First-principles data

NaCaYF6 (P-6) / HSE06 / computed least direct gap: 9.88 eV
SrZrN₂ (R-3m) / HSE06 / computed least direct gap: 1.72 eV
AgScSe₂ (R-3m) / HSE06 / computed least direct gap: 2.16 eV
B-Nb2O5 (C2/c) / PBE / computed least direct gap: 2.72 eV [lab value: Nb2O5 (orthorhombic T-phase, Pbam): band gap 3.42 eV (powder, UV-vis spectroscopy)]